DFT results

PdB4 (R-3m) by HSE06 => formation energy 0.1 eV per atom
NbRhPb (F-43m) by HSE06 => theoretical energy gap 1.5 eV
3C-SiC (F-43m) by WC => mean atomic volume 10 Å³/atom; vs observed: volume 10.35 Å³/atom (diffraction)
In2AlSbAs2 (Cm) by PBEsol => lowest zone-center optical phonon frequency (negative if imaginary) 45.03 cm⁻¹
ordered Mg0.5Zn0.5S (Pna21), (001) biaxial strain, ε = +0.5% by PBEsol => static k value 8
Ca2MnN2 (C2/m) by HSE06 (remark: not the ground state; doubtful) => formation energy -0.6 eV per atom
C2H3AgClN (P21/m), at 1.5 gigapascals by r²SCAN+D3(BJ) => lattice parameter a 3.661 Å, cell parameter along the b axis 5.959 Å, unit cell dimension c 8.989 Å, theoretical density 3.146 g cm⁻³, average nearest-neighbour interatomic distance 1.384 Å, shortest bond length from Cl to its first coordination sphere 2.379 Å
ordered Mg0.75Hg0.25Te (P-43m), +3% strain along [001], no Poisson relaxation by HSE06 (remark: without LO-TO splitting) => top zone-centre optical mode 260 cm⁻¹
AlAsO4 (F-43m) by PBEsol => mean atomic volume 20 Å³/atom; vs observed: AlAsO4 (P3121): volume 13.68 Å³/atom (diffraction)
Sr2AlNbO6 (Fm-3m), (110) biaxial strain, ε = +0.5% by MACE-MPA-0 (machine-learned potential) => E(ε) − E(0) 0.631 meV/atom, avg. in-plane stress (+ = tension) 1.643 GPa
KRhO2 (R-3m) by PBEsol (remark: doubtful: two programs disagree under PBEsol) => lattice thermal conductivity κL along c at 300 K 10.74 W m⁻¹ K⁻¹
ordered Mg0.25Hg0.75S (I-42m) by MACE-MPA-0 (machine-learned potential) (remark: without LO-TO splitting) => top zone-centre optical mode 303 cm⁻¹
SrNiAuCd (R3m), (11-20) biaxial strain, ε = +4.5% by r2SCAN => strain component in the direction normal to (11-20) -3.828 %
ordered Ta0.5Nb0.5PtPd4 (C2/m) by PBEsol => lowest zone-center optical phonon frequency (negative if imaginary) 72.03 cm⁻¹
ordered Al2Sn0.5Si0.5Te (I-4) by PET-OMat-S (machine-learned potential) => lowest zone-center optical phonon frequency (negative if imaginary) 62.60 cm⁻¹
Ga2BiSbSe4Te2 (Cm) by r²SCAN+D3(BJ) => D(E) averaged from about 0.2 eV below to about 0.2 eV above EF 0.031 states/eV per atom
Na2CaHfTe4 (P2/m) by r2SCAN => orientationally averaged effective hole mass (harmonic average) 0.333 m_0
SbPO2F6 (P-1) by HSE06+D3(BJ) => electron effective mass m* 0.94 m_0
ordered ScIn0.5Al0.5 (P4/mmm) by PBEsol => D(E) averaged from about 0.4 eV below to about 0.4 eV above EF 0.830 states/eV per atom, maximum phonon frequency at Γ (simulation cell) 288.1 cm⁻¹
ScAgS2 (P-421m) by LDA => elastic tensor component C13 70.52 GPa, elastic tensor component C33 116.6 GPa, elastic tensor component C44 48.14 GPa, Hill-averaged Poisson ratio 0.299, longitudinal sound velocity vl (polycrystalline) 5.323 km s⁻¹, transverse wave speed cT in a polycrystalline solid 2.848 km s⁻¹
ordered In0.75Ga0.25As (P-4m2), constrained to the In3GaSb4 lattice by HSEsol => theoretical energy gap 0.0 eV; vs observed: unstrained In0.75Ga0.25As (alloy, F-43m): band gap 0.57 eV (12 K, band-to-band photoluminescence peak)
Ga3B4P7 (I-4m2), -3% (100) biaxial strain, out-of-plane dimension fixed by HISS => theoretical smallest valence-to-conduction band gap at the same k-point 0.898 eV, E(ε) − E(0) 31.68 meV/atom, avg. in-plane stress (+ = tension) -12.13 GPa
IrRu3 (Cmmm) by PBEsol+SOC => D(E) averaged from about 0.2 eV below to about 0.2 eV above EF 0.944 states/eV per atom, ⟨vF⟩ 6.285 10⁵ m/s
Zr3Ga (P63/mmc) by WC => mean atomic volume 20 Å³/atom
GaN (P63/mmc) by vdW-DF3-opt1 => mean atomic volume 10 Å³/atom; vs observed: GaN (P63mc): volume 11.52 Å³/atom (diffraction)
Ga2SnTe (I-42d) by r2SCAN => theoretical energy gap 0.3 eV
Sr3MgO (Pm-3m) by SevenNet-l3i5 (machine-learned potential) => mean atomic volume 31 Å³/atom
LaIrAs (I41md) by PBEsol => mean atomic volume 22 Å³/atom
CsVS2 (C2/c) by HSE06 (remark: doubtful: the run may have ended in a false, metastable or unconverged electronic or spin state) => magnetization M 0.2 μB per atom
chalcopyrite ZnGeAs2 (I-42d), -3% strain along [100], no Poisson relaxation by r2SCAN => E(ε) − E(0) 7.181 meV/atom, uniaxial tensile stress (negative in compression) -3.450 GPa
Mg5ZrPd3Zn3 (Imm2) by PBEsol => theoretical density 6.043 g cm⁻³, average nearest-neighbour interatomic distance 2.751 Å, lattice parameter a 4.550 Å, cell parameter along the b axis 13.59 Å, unit cell dimension c 6.473 Å, ⟨dNN⟩ (Zr site, 8-fold coordination) 2.769 Å
CsClI6 (R-3m) by PET-MAD-S 1.6 (machine-learned potential) => mean atomic volume 47 Å³/atom